Computed values

(100)-oriented Nb$_2$WSi$_2$ surface (P4/mbm, tetragonal), 6.6 Å thick
functional: r2SCAN+SOC
remark: doubtful: the gap is so narrow that the bands may be crossed or inverted
calculated min. direct gap: 0.060 eV

(110)-oriented Pb$_2$Sn$_4$S$_3$Se$_3$ surface (P2/m, monoclinic), 10.8 Å thick
functional: hybrid DFT (HSE06)
calculated min. direct gap: 0.747 eV

In2Ga3P4As (Cm), (010) surface, 8.0 Å film
functional: HISS+SOC
calculated min. direct gap: 2.349 eV

CsCaI$_3$ (cesium calcium iodide) (R$\bar{3}$c, rhombohedral), (10$\bar{1}$0) surface plane, 7.5 Å thick
functional: hybrid DFT (HSE06)
calculated min. direct gap: 4.549 eV

LiMgN (F-43m), (110) surface, 8.8 Å film
functional: hybrid DFT (HSE06)
calculated min. direct gap: 2.362 eV
experiment: bulk LiMgN (alloy, Fm-3m): band gap 3.2 eV (photoacoustic spectroscopy)

(11$\bar{2}$0)-oriented Cs$_2$SiH$_6$ surface (P$\bar{3}$m1, trigonal), 8.6 Å thick
functional: HISS+SOC
calculated min. direct gap: 3.022 eV

InAl3As3Sb (Cm)
functional: DFT-PBEsol
calculated min. direct gap: 0.713 eV

(010)-oriented Ba$_3$MgGe$_2$ surface (Ibam, orthorhombic), 7.7 Å thick
functional: hybrid DFT (HSE06)
calculated min. direct gap: 0.443 eV

Cd$_2$HgSSe$_2$ (P3m1, trigonal)
functional: hybrid DFT (HSE06)
calculated min. direct gap: 0.849 eV
directional harmonic mean hole mass ⟨1/m$_h$*⟩⁻¹: 0.209 m₀

(010)-oriented ordered Mg$_{0.5}$Cd$_{0.5}$O surface (Pmmn, orthorhombic), 9.0 Å thick
functional: r2SCAN+rVV10
calculated min. direct gap: 2.124 eV

(001)-oriented RbHgSbSe$_3$ surface (P2$_1$/c, monoclinic), 8.4 Å thick
functional: DFT (r2SCAN)
calculated min. direct gap: 2.007 eV

(001)-oriented AuSbS$_2$ surface (P$\bar{1}$, triclinic), 11.9 Å thick
functional: HSE12
calculated min. direct gap: 2.447 eV

CdInAsS (R3m), (11-20) surface, 6.3 Å film
functional: hybrid DFT (HSE06)
calculated min. direct gap: 1.920 eV

HgZn2S3 (R3m), (11-20) surface, 3.9 Å film
functional: hybrid DFT (HSE06)
calculated min. direct gap: 3.268 eV

Sn2S3Se (Cm), sheet, 1 layer
functional: r2SCAN+D3(BJ)
calculated min. direct gap: 1.532 eV

MgSnN$_2$ (magnesium tin nitride) (I$\bar{4}$2d, tetragonal), (110) surface plane, 8.5 Å thick
functional: TPSS
calculated min. direct gap: 0.838 eV
experiment: bulk MgSnN2 (alloy, Fm-3m): band gap 2.3 eV

(100)-oriented GaAl$_2$As$_3$ surface (Pmn2$_1$, orthorhombic), 8.0 Å thick
functional: DFT (r2SCAN)
calculated min. direct gap: 1.704 eV

RhAsP (P21)
functional: HSE12
calculated min. direct gap: 1.078 eV

SnHgS2 (R-3m), (11-20) surface, 3.6 Å film
functional: hybrid DFT (HSE06)
calculated min. direct gap: 2.746 eV

(010)-oriented Pb$_3$SnSe$_4$ surface (C2/m, monoclinic), 4.3 Å thick
functional: HISS+SOC
calculated min. direct gap: 1.857 eV

AgPb$_2$ClBr$_4$ (C2/m, monoclinic)
functional: DFT (r2SCAN)
calculated min. direct gap: 2.356 eV

(100)-oriented BaAgSF surface (P4/nmm, tetragonal), 12.6 Å thick
functional: AM05
calculated min. direct gap: 1.571 eV

(010)-oriented orthorhombic-I hafnia surface (Pbca, orthorhombic), 5.0 Å thick
functional: GW (G0W0@PBEsol)
calculated min. direct gap: 5.939 eV
experiment: bulk HfO2 (monoclinic, P21/c): smallest direct gap 5.61 eV (powder, 300 K, diffuse reflectance)

(0001)-oriented α-gallium(III) oxide surface, 4.5 Å thick
functional: HSE06@PBE
calculated min. direct gap: 4.040 eV
experiment: bulk Ga2O3 (corundum, R-3c): smallest direct gap 5.32 eV